InScN2 [P3m1], +2% biaxial strain in the (0001) plane
functional: PET-MAD-S 1.6 (machine-learned potential)
E_strain: 5.081 meV atom⁻¹
mean biaxial stress (tension positive): 2.148 GPa

C6Si3TaTi2 [P3m1]
functional: DFT-r2SCAN
calculated E_gap: 0.00 eV

PbTe, sheet
functional: DFT-HSE06
ionisation energy: 4.67 eV

S2Se3Sn6Te [Cm]
functional: PET-OMAD-S (machine-learned potential)
remark: without LO-TO splitting
highest-frequency Γ mode without LO–TO splitting: 194 1/cm

Li4Cr3AlO8 [C2]
functional: PBE+U
volume: 9.0 Å3/atom

IrK4O6Ru [C2]
functional: DFT-r2SCAN
net magnetization: 0.25 μB/atom

CdI2-type hafnium disulfide
functional: PBE+D3(BJ)
incompressibility: 39 GPa
experiment: bulk modulus = 31.9 GPa

zirconium diboride [P6/mmm], constrained to the AlB2 lattice
functional: DFT-PBE
near-Fermi-level density of states (DOS, window half-width ≈ 0.2 eV): 0.091 states/eV per atom

BiSbSe2Te, freestanding sheet
functional: revTPSS
ionisation energy: 5.62 eV

Mg3O7Zn4 [R3m], +1% (11-20) biaxial strain
functional: DFT-PBE
CBM effective mass: 0.24 m_e

FNb4O5Tl [P4/mmm]
functional: DFT-r2SCAN
formation energy: -2.38 eV/atom

delafossite CoO2Pd, -1% (0001) biaxial strain
functional: DFT (LDA)
E_strain: 2.827 meV atom⁻¹
mean biaxial stress (tension positive): -4.380 GPa

SiGe7 [P3m1], -4.5% uniaxial strain along [0001]
functional: DFT-PBEsol
remark: without LO-TO splitting
highest-frequency Γ mode without LO–TO splitting: 413 1/cm

NiTa2 [Fm-3m], -1.6% uniaxial strain along [001]
functional: DFT-PBEsol
volumetric mass density: 13.76 g/cm³
average nearest-neighbour interatomic distance: 2.545 Å
d_min(Ta–first shell): 2.545 Å
largest Ta–ligand distance in the first coordination shell: 2.545 Å
average strain perpendicular to the loading direction: 0.593 %

In4P3Sb [Amm2]
functional: SevenNet-l3i5 (machine-learned potential)
lowest ω_opt(Γ) (< 0 if imaginary): 42.61 1/cm

Bi2Cl8Hg3S2 [C2/m], -2% (001) biaxial strain
functional: PBE0@PBE
calculated E_gap: 4.81 eV
experiment: unstrained Bi2Cl8Hg3S2 (C2/m): optical gap = 3.26 eV (at an unstated temperature, by optical measurement)